Simulation summary

Compound & Space group & System & Method & Remark & Result & measured \\
\hline
rhombohedral Al$_{2}$Mo$_{3}$W$_{3}$ & R32, no. 155 & - & LDA & - & formation energy -0.17 eV per atom & - \\
trigonal Zn$_{3}$Fe$_{2}$ & P-3m1, no. 164 & - & PBEsol & - & magnetic moment 0.77 μB per atom & - \\
cubic Mn$_{4}$TiSc & F-43m, no. 216 & - & r2SCAN & doubtful & density of states within about 0.2 eV of the Fermi level 0.445 states/eV per atom; spin polarisation near the Fermi level 54.27 %; largest spin moment on one atom 1.451 μB & - \\
monoclinic Al$_{4}$Rh$_{2}$Ru$_{4}$NbTi & C2/m, no. 12 & - & r²SCAN+D3(BJ)-ATM & - & formation energy -0.87 eV per atom & - \\
tetragonal NaSbTe$_{2}$ & P4mm, no. 99 & - & r2SCAN & doubtful: the gap is so narrow that the bands may be inverted & hole mass (harmonic mean over directions) 0.065 m_e & - \\
Cu2GaBSe4 & I-4 & - & PBEsol & - & elastic constant C13 67.15 GPa; elastic constant C33 117.1 GPa; elastic constant C44 50.91 GPa; Poisson's ratio (Hill average) 0.298; longitudinal speed of sound in a polycrystal 4.859 km/s; transverse speed of sound in a polycrystal 2.604 km/s & - \\
Na2In2OSe3 & C2 & - & HISS & doubtful & hole mass (harmonic mean over directions) 0.759 m_e & - \\
tetragonal AlIn$_{4}$CuSe$_{8}$ & P-42m, no. 111 & - & r²SCAN+D3(BJ)-ATM & - & computed band gap 0.66 eV & - \\
rhombohedral W$_{5}$Mo$_{2}$ & R-3m, no. 166 & in the Ti$_{2}$W$_{5}$ lattice & HISS & - & computed band gap 0.00 eV & - \\
tetragonal Al$_{2}$ZnLaSi & I4mm, no. 107 & - & r²SCAN+SOC & - & formation energy -0.48 eV per atom & - \\
rhombohedral Pb$_{4}$ZnS$_{2}$Te$_{3}$ & R3m, no. 160 & - & r2SCAN & - & electron effective mass 0.79 electron masses & - \\
hexagonal Li$_{2}$Ni$_{3}$Ba & P6/mmm, no. 191 & - & AM05 & - & volume 15.2 Å³ per atom & - \\
cubic AlZnCuNi & F-43m, no. 216 & - & PET-OMat-S (machine-learned potential) & - & formation energy -0.31 eV per atom & - \\
tetragonal Cu$_{2}$STe & I-42d, no. 122 & - & PBEsol & - & bulk modulus 80 GPa & - \\
orthorhombic SnAg$_{3}$ & Pmm2, no. 25 & - & r2SCAN & doubtful & mean Fermi velocity 10.23 10⁵ m/s & - \\
hexagonal AgCaP & P6$_{3}$/mmc, no. 194 & - & PBEsol & - & volume 20.2 Å³ per atom & AgCaP (P-62m): volume = 19.93 Å³/atom (diffraction) \\